| compound | space group | system | method | remark | result | measured |
|---|---|---|---|---|---|---|
| ZnPd5As | P4/mmm | - | HSE | - | electronic DOS in a window of about ±0.2 eV centered on the Fermi energy 0.242 states/eV per atom; Hill-averaged shear modulus GH 57.52 GPa; E_VRH 154.0 GPa; elastic stiffness c11 217.8 GPa; elastic stiffness c12 131.6 GPa; elastic stiffness c13 130.6 GPa | - |
| InScGe2O7 | C2 | - | optB88-vdW | - | orientationally averaged effective hole mass (harmonic average) 1.812 m_0 | - |
| In3P2As | P-4m2 | - | PET-OMat-S (machine-learned potential) | without LO-TO splitting | top zone-centre optical mode 307 1/cm | - |
| Ga2Al3N3P2 | R3m | at 5 GPa | SevenNet-0 (machine-learned potential) | doubtful: it relaxed to a cell whose proportions differ from the given one's by over 8% | atomic volume 13.5 Å³/atom | - |
| V3Mn2Pd | P4/mmm | - | HISS | - | atomic volume 12.3 Å³/atom | - |
| Mn2Al | I4/mcm | - | GGA-PBEsol | not the ground state; doubtful | calculated band-gap energy 0.00 eV | - |
| AsSe | C2/m | on the lattice of AuSe | vdW-DF3-opt2 | - | electronic DOS in a window of about ±0.4 eV centered on the Fermi energy 0.553 states/eV per atom | - |
| MoSi2-type Zr2Pd | I4/mmm | +4.5% shear strain between [110] and [001] | EAM (force field) | - | lowest zone-center optical phonon frequency (negative if imaginary) 136.0 1/cm | - |
| rock-salt NaBr | Fm-3m | -1% uniaxial strain along [110] | DFT-LDA | - | atomic volume 24.5 Å³/atom | unstrained NaBr (Fm-3m): volume 26.65 Å³/atom (305 K, diffraction) |
| Pd3Zn | Pm-3m | +1.5% biaxial strain in the (001) plane, other dimensions held | r2SCAN+rVV10 | - | calculated band-gap energy 0.00 eV | - |
| FeTaTeSe2 | Pm | - | r2SCAN+D3(BJ)+SOC | not the ground state | electronic DOS in a window of about ±0.4 eV centered on the Fermi energy 0.351 states/eV per atom; largest atomic spin magnetic moment 2.982 Bohr magnetons; largest absolute orbital contribution to an atom's magnetic moment 0.099 Bohr magnetons | - |
| Ir3NiSi2 | P-4m2 | - | r2SCAN+rVV10 | - | atomic volume 14.2 Å³/atom | - |